CrMn2I6 (space group C2/m), ε_biax = -0.5% in the (001) plane by vdW-DF => largest spin moment on one atom 4.483 μB
Tl2LiAlH6 (space group Fm-3m) by DFT (LDA) => energy of formation -0.04 eV per atom
C6H8N2O2 (space group P21/c), at a pressure of 2 GPa by HSE06+D3(BJ) => volume 7.8 Å³ per atom [experiment: C6H8N2O2 (P21/c) at ambient pressure: volume = 9.31 Å³/atom (293 K, diffraction)]
FeCo3B4 (space group Pmm2) by MACE-MPA-0 (machine-learned potential) => energy of formation -0.34 eV per atom
PdTe2Br6 (space group P-1) by rVV10 => mean electron mass 0.71 electron masses
Zr3Ni4 (space group I4/mmm) by DFT-PBEsol => density of states within about 0.2 eV of the Fermi level 0.825 states/eV per atom
VCoSi (space group Pnma), applied [100]–[010] shear of +5.4% by EV93 => calculated band gap 0.00 eV
CdClI (space group P21/m), +2.4% uniaxial strain along [001] by r2SCAN+D3(BJ) => volume 31.8 Å³ per atom
HfAuZn4 (space group P6/mmm), uniaxial strain ε = -1.6% along [0001] by OFR2 => density of states within about 0.2 eV of the Fermi level 0.343 states/eV per atom
Fe6Ga2N (space group Fm-3m) by vdW-DF-cx => net moment 1.09 μB per atom
Mg2Al2Se5 (space group P-3m1), applied [1-100]–[0001] shear of +4.5% by HSE06+D3 => mean distance to the nearest neighbour 2.449 Å, shortest distance from Al to its first shell of neighbours 2.280 Å, longest distance from Al to its first shell of neighbours 2.464 Å
Rb2NaZnF6 (space group Fm-3m) by DFT-PBEsol => elastic Debye temperature 305.4 K